DFT results

MACE-MPA-0 (machine-learned potential) run on Co2Ni3PtCu8 (space group C2) finished: Voigt–Reuss–Hill shear modulus = 61.59 GPa, Hill Young's modulus EH = 163.3 GPa, max. Γ phonon freq. (computed cell) = 246.7 cm⁻¹, mixing enthalpy with respect to Immm CoPt₂Cu₄ and Immm CoNi₂Cu₄ = 0.363 meV per atom, ν_VRH = 0.326, isotropic aggregate VP = 4.901 km s⁻¹
PET-OMat-S (machine-learned potential) run on MgCdZnS₃ (space group Imm2) finished: volume per atom = 23.1 Å^3/atom
AM05 run on Mg₃Ni₂In₂ (space group R3̄m), Ni_Mg⁰ (14-fold site), vs. pure elements, 28 atoms/cell (remark: doubtful: it includes the strain energy of another functional's geometry) finished: formation enthalpy = 0.30 eV
optPBE-vdW run on Si₂Se, Si_Se⁰ in a sheet, supercell of 24 atoms finished: electron affinity = 4.72 eV
r²SCAN+rVV10 run on MoCr₄ (space group I4/m) finished: calculated energy gap = 0.00 eV
mBEEF run on Mn₂TiCrTe₆ (space group R3), Sn_Mn (next to 6 Te and 1 Ti), on 1 of 8 sublattice sites finished: density of states within about 0.4 eV of the Fermi energy = 0.461 states/eV per atom, spin polarization around the Fermi energy = 6.05 %, net spin magnetic moment per cell = 7.02 μ_B, largest on-site spin moment = 3.995 μ_B
SG4 run on (100) TaPt₂Ni surface (space group Pmmn), d_slab = 4.4 Å finished: WF = 5.05 eV
DFT-r2SCAN run on Ga₃BAs₄ (space group P1), V_As⁰ (site 1 of 4), supercell of 32 atoms (remark: doubtful: the result may have an error that comes from the set-up or the analysis) finished: mean outward relaxation of the nearest neighbours around the defect = 0.511 Å
r²SCAN+SOC run on Ti3MoAl2 (space group P-3m1) finished: density of states within about 0.4 eV of the Fermi energy = 0.510 states/eV per atom
DFT-r2SCAN run on VPd₉Al₂ (space group P4/mmm) finished: density of states within about 0.4 eV of the Fermi energy = 0.614 states/eV per atom
r²SCAN+rVV10 run on YSc5InN7 (space group R3m), Pb substituting for Sc (site 2 of 5), 1 in 15 (remark: doubtful: it includes the strain energy of another functional's geometry) finished: energy of substitution = 7.39 eV
PBEsol+DMFT run on Fe₅Rh (space group C2/m) finished: largest local d moment surviving at long times in the paramagnet = 2.270 μ_B, maximum instantaneous local moment of a d shell = 2.615 μ_B
DFT-PBEsol run on TaVGe (space group Pnma), (010) surface, 5.1 Å film finished: surface energy σ = 2.86 J/m2
DFT-HSE06 run on (112̄0) Cd₂HgO₃ surface (space group R3̄m), d_slab = 6.8 Å finished: surface energy σ = 0.55 J/m2
DFT-PBEsol run on RbErO2 (space group R-3m), (11-20) surface, 3.4 Å film finished: mean nearest-neighbour (NN) spacing = 2.258 Å, slab thickness between the outermost nuclei = 2.245 Å, smallest interatomic separation = 2.074 Å
Stillinger-Weber (force field) run on mercuric sulfide (space group Pmmn) finished: volume per atom = 28.9 Å^3/atom [lab value: HgS (F-43m): volume 25.05 Å³/atom (diffraction)]
MACE-MPA-0 (machine-learned potential) run on (112̄0) Fe₂Co₂Ni surface (space group R3m), d_slab = 7.4 Å finished: surface energy σ = 2.36 J/m2
DFT-HSE06 run on (101̄0) RhNiP surface (space group P6̄2m), d_slab = 10.2 Å finished: density of states within about 0.2 eV of the Fermi energy = 0.293 states/eV per atom
DFT-PBEsol run on gadolinium niobate (space group C2/c), F_O (3-fold site), on 1 of 16 sublattice sites finished: unit-cell edge length a = 6.962 Å, unit cell dimension b = 11.03 Å, c-axis length = 5.083 Å, average distance from the dopant site to its nearest neighbor = 2.111 Å, change in average atomic volume = 0.386 %
DFT-HSE06 run on (100) PdAgF₄ surface (space group C2/m), d_slab = 14.3 Å finished: density of states within about 0.2 eV of the Fermi energy = 0.127 states/eV per atom
DFT-PBEsol run on (110) Sc₂RuCo surface (space group P4/mmm), d_slab = 4.4 Å finished: WF = 3.68 eV
r²SCAN+SOC run on NbRu₃Ge₂ (space group P4/mmm) finished: volume per atom = 14.3 Å^3/atom
DFT-r2SCAN run on Sr₂AuIn₃ (space group Cm) finished: density of states within about 0.4 eV of the Fermi energy = 0.436 states/eV per atom
DFT-HSE06 run on La₃Cu₄Zn₇ (space group C2/m), V_Cu⁰ (9-fold site), vs. pure elements, 28 atoms/cell (remark: doubtful: it includes the strain energy of another functional's geometry) finished: formation enthalpy = 0.68 eV